Simulation summary

PBEsol run on hexagonal Pt8CaSrB2 (space group P6/mmm) finished: electronic density of states near the Fermi level (within about 0.4 eV) = 0.503 states/eV per atom
HSE06 run on HfTiPd4Al2 (space group P-6m2), Ga substituting for Al, 1 in 8 finished: ΔE_sub = 0.3 eV
r2SCAN run on tetragonal MoNb2Zr (space group P4/mmm) finished: calculated band-gap energy = 0.0 eV
PBEsol run on trigonal CrLiRb2Br6 (space group P-3m1) (remark: doubtful) finished: orientationally averaged effective hole mass (harmonic average) = 3.167 m₀
rVV10 run on HfTiI6 (space group P-31m), neutral Ar interstitial, 24-atom cell, from the pure elements (remark: doubtful) finished: formation enthalpy = 1.5 eV
r2SCAN run on NaRuBi2O6 (space group P21/c), (001) surface, 8.0 Å film (remark: not the ground state) finished: largest atomic spin magnetic moment = 1.579 μ_B
PET-OMat-S (machine-learned potential) run on triclinic copper(II) metavanadate (space group P-1), (110)-oriented surface, 6.4-Å-thick slab finished: E_surf = 0.4 J/m²
LDA run on monoclinic Ag2Au2Mg3 (space group C2/m), point defect Zn_Mg (next to 2 Ag, 6 Au and 6 Mg), 1/12 substitution finished: electronic density of states near the Fermi level (within about 0.4 eV) = 0.264 states/eV per atom
PET-OMAD-S (machine-learned potential) run on InGaAl4Sb2As4 (space group Cm) finished: longitudinal sound velocity v_l (polycrystalline) = 4.687 km/s, transverse acoustic velocity v_T in polycrystalline form = 2.619 km/s, Debye temperature (elastic) = 294.1 K
HSEsol+SOC run on OsRuP4 (space group P2/m) finished: calculated direct gap E_g,dir = 1.755 eV, orientationally averaged effective hole mass (harmonic average) = 0.332 m₀
TM run on rhombohedral AgPt2Mg4 (space group R-3m), neutral point defect Ag_i, 28-atom supercell finished: electronic density of states near the Fermi level (within about 0.4 eV) = 0.342 states/eV per atom
r2SCAN run on monoclinic Pt4Ti3ZrSi4 (space group Pm), neutral point defect V_Ti (site 2 of 3), relative to the pure elements, supercell of 24 atoms finished: formation enthalpy = 3.1 eV
PBEsol+DMFT run on tetragonal ordered Ta0.875Nb0.125 (space group I4/mmm) finished: largest long-lived d-shell local moment in the paramagnetic state = 0.109 μ_B, max. instantaneous d moment = 1.732 μ_B
HSE06 run on orthorhombic gallium orthotantalate (space group Pnc2) finished: calculated band-gap energy = 5.1 eV; vs lab value: GaTaO4 (P2/c): band gap = 4.61 eV (powder, diffuse reflectance)
WC run on tetragonal Rb2N3I (space group P4/mbm), point defect Se_N (5-fold site), 1/12 substitution (remark: doubtful: it includes the strain energy of another functional's geometry) finished: ΔE_sub = 2.5 eV
DD-RSH-CAM run on orthorhombic BiBa2KO5 (space group Immm), point defect N_O (next to 1 Bi), 1/20 substitution finished: calculated maximum gap around the Fermi energy = 3.841 eV, calculated electronic gap between occupied and empty levels = 3.841 eV, net spin magnetization integrated over the cell = 1 μ_B, largest atomic spin magnetic moment = 0.832 μ_B
r²SCAN+rVV10 run on monoclinic HgPH3 (space group P21/m), nanosheet, 3-layer stack finished: freestanding-film absorptance A(589 nm) = 0.000 %, freestanding-film absorptance A(193 nm) = 12.58 %
HSE06 run on primitive tetragonal Rh4YB4, point defect Ag_Rh, 12.5% Ag doping finished: electronic density of states near the Fermi level (within about 0.4 eV) = 0.290 states/eV per atom
HSE06+D3(BJ) run on SnAu2F8 (space group P-1), sheet, 1 layer finished: electron affinity (EA) = 6.9 eV
M11 run on trigonal Zn5Mg3S5Se3 (space group P3m1), point defect Te_Se (site 3 of 3), 1/12 substitution finished: calculated maximum gap around the Fermi energy = 7.171 eV, calculated electronic gap between occupied and empty levels = 7.171 eV
r2SCAN run on SrP4 (space group P21/c), neutral P interstitial, 30-atom cell finished: net spin magnetization integrated over the cell = 0.997 μ_B, largest atomic spin magnetic moment = 0.144 μ_B
PBEsol run on monoclinic InPt2Ca2 (space group C2/c), (100)-oriented surface, 14.5-Å-thick slab finished: workfunction = 3.3 eV
PBEsol run on orthorhombic Pd2Ge3 (space group Pnma), (001)-oriented surface, 12.6-Å-thick slab finished: workfunction = 4.6 eV
MS-PBEl run on triclinic Sn3Ti2Se10 (space group P-1), point defect Bi_Se (site 2 of 5), 1/20 substitution (remark: doubtful: it includes the strain energy of another functional's geometry) finished: ΔE_sub = 0.3 eV